{"formula": "NaCsS", "sg": "P63/mmc", "xc": "PBEsol", "volume [Å³/atom]": 31.2, "experiment": "NaCsS (P4/nmm): volume 30.43 Å³/atom (diffraction)"}
{"formula": "AlCo4Nb", "sg": "F-43m", "case": "+1.5% [001] uniaxial strain, lateral dimensions fixed", "xc": "HSE06", "density of states within about 0.2 eV of the Fermi level [states/eV per atom]": 0.560, "energy relative to the unstrained cell [meV/atom]": 2.720, "uniaxial stress, positive in tension [GPa]": 4.904}
{"formula": "ordered Ta1.5Nb0.5CN", "sg": "Pmm2", "xc": "r2SCAN", "lattice constant a [Å]": 2.872, "lattice constant b [Å]": 2.996, "lattice constant c [Å]": 10.35, "density [g/cm³]": 12.82, "mean distance to the nearest neighbour [Å]": 2.231}
{"formula": "HgMg4S5", "sg": "I-4m2", "xc": "PET-MAD-S 1.6+D3(BJ) (machine-learned potential)", "volume [Å³/atom]": 23.0}
{"formula": "B20 RuGe", "sg": "P213", "case": "+2% uniaxial strain along [111]", "xc": "BEEF-vdW", "remark": "doubtful: the gap is so narrow that the bands may be crossed or inverted", "theoretical smallest direct gap [eV]": 0.200, "experiment": "unstrained RuGe (B20 cubic, P213): band gap 0.15 eV (ceramic, electrical resistivity)"}
{"formula": "PbSrTeO6", "sg": "P312", "xc": "HLE17", "theoretical band gap [eV]": 2.26}
{"formula": "FeCr2", "sg": "Cmcm", "xc": "PBEsol", "volume [Å³/atom]": 11.0}
{"formula": "SnGe2Se6", "sg": "C2/m", "xc": "r2SCAN+rVV10", "remark": "doubtful: it relaxed to a cell whose proportions differ from the given one's by over 8%", "bulk modulus [GPa]": 32}
{"formula": "ordered Ge0.625Si0.375", "sg": "R3m", "xc": "MACE-MPA-0 (machine-learned potential)", "formation energy [eV/atom]": 0.02}
{"formula": "Zn5CdCaSe7", "sg": "R3m", "xc": "PBEsol", "volume [Å³/atom]": 24.5}
{"formula": "ordered Sn0.25Si0.5Ge0.25", "sg": "Cm", "xc": "r2SCAN", "theoretical band gap [eV]": 0.15}
{"formula": "MoRh2Zn", "sg": "P4/mmm", "xc": "PBEsol", "remark": "without LO-TO splitting", "highest zone-center phonon frequency [cm-1]": 249}